Simulation summary

1. PtMo7 [P4/mmm]: SevenNet-0 (machine-learned potential) volume per atom 15.8 Å^3/atom
2. Hg2Cd5Te7 [R3m], +3% biaxial strain in the (0001) plane: Stillinger-Weber (force field) volume per atom 35.1 Å^3/atom
3. defect chalcopyrite Ga2HgS4: PBEsol+D3(BJ) volume per atom 21.1 Å^3/atom; vs experiment: volume = 22.21 Å³/atom (diffraction)
4. Ni5Fe [Cmmm], +4.5% uniaxial strain along [001]: EAM (force field) volume per atom 11.2 Å^3/atom
5. AlIn6P3As4 [R3m]: SevenNet-l3i5 (machine-learned potential) volume per atom 22.0 Å^3/atom
6. HfTi2SrO6 [P4/mmm], at 2 GPa: LDA volume per atom 11.0 Å^3/atom
7. Ag2O3 [Fdd2]: PET-OMat-S+D3(BJ) (machine-learned potential) volume per atom 12.5 Å^3/atom; vs experiment: volume = 12.36 Å³/atom (diffraction)
8. BiSnCu2Au2 [Fmm2]: PET-OMat-S (machine-learned potential) volume per atom 19.7 Å^3/atom
9. Ti10ON [P-1], +2% uniaxial strain along [001]: r²SCAN volume per atom 15.1 Å^3/atom
10. Li2In2SiS6 [Cc]: MACE-MPA-0+D3(BJ) (machine-learned potential) volume per atom 21.3 Å^3/atom; vs experiment: volume = 21.87 Å³/atom (296 K, diffraction)
11. InB2NSb2 [Cm]: GGA-PBEsol volume per atom 18.0 Å^3/atom
12. scheelite-type MoBaO4, -1.5% biaxial strain in the (001) plane: GGA-PBEsol volume per atom 16.2 Å^3/atom; vs experiment: unstrained MoBaO4 (I41/a): volume = 16.67 Å³/atom (298 K, diffraction)